Simulation summary

elemental chlorine (Cl) in Cmce, no. 64, at 2 GPa
functional: optB86b-vdW
remark: without LO-TO splitting
highest phonon wavenumber at q = 0 (without LO–TO splitting): 450 cm-1
experiment: Cl (Cmce) at ambient pressure: highest zone-centre phonon 539 cm⁻¹ (Raman spectroscopy)

YIrP2 in I-4m2, on the lattice of YNiP2
functional: HSE06 hybrid DFT
remark: without LO-TO splitting
highest phonon wavenumber at q = 0 (without LO–TO splitting): 509 cm-1

CsGaSbH in P3m1, no. 156
functional: DFT (PBEsol)
remark: without LO-TO splitting
highest phonon wavenumber at q = 0 (without LO–TO splitting): 1585 cm-1

Cs2Na2Mg4As3P in I4mm, no. 107, at 4 GPa
functional: DFT (PBEsol)
remark: without LO-TO splitting
highest phonon wavenumber at q = 0 (without LO–TO splitting): 367 cm-1